Computed values

cementite (iron carbide) in Pnma, No. 62 by vdW-DF2 → magnetic moment 1.45 μB per atom; vs experimental value: saturation moment per atom 1.2 μB (cementite, 291 K, average per Fe atom at 18 C)
L21 Co2FeGa by r2SCAN+D3 → magnetic moment 1.28 μB per atom; vs experimental value: saturation moment per atom 1.26 μB
Ca3Cr2Si3O12 in Ia-3d by r2SCAN0 (remark: in its own antiferromagnetic order) → magnetic moment 0.00 μB per atom
Th3P4-type Nd3Te4 by DFT-PBEsol (remark: 4f moments left out) → magnetic moment 0.00 μB per atom
inverse spinel cobalt ferrite in Imma, No. 74 by RPBE → magnetic moment 0.43 μB per atom; vs experimental value: CoFe2O4 (spinel, Fd-3m): saturation moment per atom 0.529 μB
intermetallic ZrAu2 in I4/mmm, No. 139 by r2SCANh → magnetic moment 0.02 μB per atom
FeSi-type chromium monosilicide by PBE+D3 → magnetic moment 0.00 μB per atom
FeI2 (iron(II) iodide) in P-3m1, No. 164 by r2SCAN0 → magnetic moment 0.00 μB per atom
intermetallic HfAu2 in I4/mmm, No. 139 by rVV10 → magnetic moment 0.00 μB per atom
hcp dysprosium in P63/mmc, No. 194 by BEEF-vdW (remark: 4f moments left out) → magnetic moment 0.00 μB per atom; vs experimental value: saturation moment per atom 10 μB (hcp, 0 K)
CsCl-type RuGa by RPBE → magnetic moment 0.00 μB per atom
Cu2Sb-type dimanganese antimonide by DFT-PBEsol → magnetic moment 0.53 μB per atom; vs experimental value: saturation moment per atom 0.627 μB (tetragonal)